r²SCAN+U+rVV10 run on Mo2Ca3O7 [No. 9] finished: formation energy per atom = -2.7 eV/atom
r²SCAN run on Pt7Mn [No. 225] finished: formation energy per atom = -0.3 eV/atom
r²SCAN run on CuScSi [No. 62] finished: ρ(300 K) = 49 μΩ-cm
Boltzmann equation in r²SCAN run on LiNbO3-type TaLiO3 finished: fraction of the phonon thermal conductivity carried by interband tunneling at 300 K (r2SCAN BTE) = 6.00 %, κL anisotropy (max/min) at 300 K from the r²SCAN phonon BTE = 1.40, lattice thermal conductivity along the least conductive direction at 300 K (r2SCAN) = 5.92 W/m-K, mean relative spectral width of the phonon modes at 300 K from Boltzmann transport theory at the r²SCAN level = 2.60 %, average lattice thermal conductivity at 300 K from the Boltzmann transport equation with r2SCAN = 6.71 W/m-K; vs expt.: thermal conductivity = 4.2 W/(m K) (single crystal)
HSE run on Au3Tm3Sb4 [No. 220] finished: formation energy per atom = -0.9 eV/atom
r²SCAN run on Pd3MnGe2 [No. 62] finished: formation energy per atom = -0.5 eV/atom
B3LYP run on Zn2SiS4 [No. 82] finished: computed band gap = 3.8 eV
r²SCAN run on MnFe4SiB2 [I4/mcm] finished: total solar absorptance of a smooth, flat surface = 42 %, visible light transmittance of a film 200 nm thick = 0.00 %, plasmonic FOM (−Re ε/Im ε) at 555 nm = 0.12, reflectance (555 nm) = 54 %, polarization contrast in reflectance at 555 nm = 2 points
r²SCAN run on NaMgAl3 [I-4m2], (112) surface finished: γ_surf = 0.6 J/m2
r²SCAN+D4 run on α-GeSe [Pnma] finished: lattice contribution to the thermal conductivity along a at 300 K (Boltzmann transport, r2SCAN functional) = 1.46 W/m-K, lattice thermal conductivity along the b axis at 300 K (BTE, r2SCAN) = 9.37 W/m-K, c-axis phonon thermal conductivity κph at T = 300 K (Boltzmann transport equation, r²SCAN meta-GGA) = 3.80 W/m-K, relative weight of four-phonon processes in the scattering of heat-conducting phonons at 300 K (r2SCAN Boltzmann transport) = 11.3 %, phonon mean-free-path at a normalised accumulated thermal conductivity of 0.5 at 300 K (Peierls–Boltzmann equation, r²SCAN) = 25.1 nm, average lattice thermal conductivity κL at 300 K without isotope scattering (Boltzmann transport equation, r2SCAN) = 5.13 W/m-K; vs expt.: thermal conductivity = 1.57 W/(m K) (polycrystal, 94% dense, 300 K, laser flash), thermal conductivity = 2.2 W/(m K) (polycrystal, 300 K)
r²SCAN run on Cu4MgY [No. 216] finished: electron–phonon coupling constant times mean square phonon energy in r2SCAN = 81 meV², logarithmic average phonon frequency ω_log in r2SCAN = 15.7 meV
HSE run on W3ZnK4O12 [No. 2] finished: cell volume per atom = 18 Å³ per atom; vs expt.: volume = 17.56 Å³/atom (diffraction)
r²SCAN+rVV10 run on (102)-oriented Al2MgSiN4 surface [No. 121] finished: ionization potential = 5.2 eV
r²SCAN run on HfLiSe2 [No. 164] finished: cell volume per atom = 20 Å³ per atom
r²SCAN run on FeAl3Si2 [Pbcn], (001) surface, no spin finished: γ_surf = 1.4 J/m2
r²SCAN run on Zn5Te4S [I-4] finished: total magnetic moment per atom = 0.0 μB per atom
r²SCAN run on Fe13Mn3 [No. 38] finished: computed band gap = 0.0 eV
r²SCAN run on YZr4N6 [Cmcm] finished: width of the transparency window above the lowest plasmon = 0.10 eV, hyperbolic bandwidth = 0.40 eV, C* (CIE L*C*h) = 13, L* = 52, a* (redness/greenness) = -2, b* color value (+ yellow, − blue) = -12
HSE run on V3K3O8 [No. 164] finished: computed band gap = 2.7 eV
r²SCAN, of the electrons alone, at long wavelengths run on ZnSb2O4 [P42/mbc] finished: birefringence Δn = 0.070, n = 2.122
r²SCAN run on TaZnAl [Cmcm], (130) surface finished: E_vac − EF = 4.5 eV
r²SCAN+rVV10 run on (0001)-oriented GeSb2Te4 surface [No. 160] finished: γ_surf = 0.2 J/m2
r²SCAN run on (101)-oriented In8CoY2 surface [No. 123] finished: E_vac − EF = 3.9 eV
r²SCAN+rVV10 run on (111)-oriented wallisite CuPbTlAs2S5 surface finished: γ_surf = 0.3 J/m2
r²SCAN run on Co3Al2Si [P4/mmm], (102) surface finished: γ_surf = 2.4 J/m2
DD-r²SCANH with spin-orbit coupling run on VBiO4 [No. 52] finished: DD-r2SCANH minimum direct gap minus fundamental gap = 0.19 eV
r²SCAN run on SnNiO3 [No. 148] finished: total magnetic moment per atom = 0.0 μB per atom
r²SCAN+rVV10 run on Tl2Au3Te2 [No. 199] finished: formation energy per atom = -0.2 eV/atom
strained cells' levels (r²SCAN, without spin-orbit coupling) run on ZrYO3 [No. 5] finished: hole deformation potential = 0.6 eV
r²SCAN+rVV10 run on ScTe3 [P21/m] finished: computed band gap = 0.0 eV
HSE run on CuSbS [No. 62] finished: computed Eg (direct) = 0.65 eV
a learned potential, harmonic, on a structure that the potential relaxed and DFT didn't run on In3TeSe3 [No. 12] finished: frequency of the softest zone-centre optic mode with a machine-learning interatomic potential (negative when imaginary) = 7 cm-1, highest Γ-point phonon frequency without LO-TO splitting (machine-learning potential) = 250 cm-1, lowest phonon frequency at cell-doubling wavevectors from a machine-learning potential (negative if imaginary) = -18 cm-1, most negative phonon frequency (MLIP, 0 if no imaginary modes) = -19 cm-1, phonon ω_max (MLIP) = 257 cm-1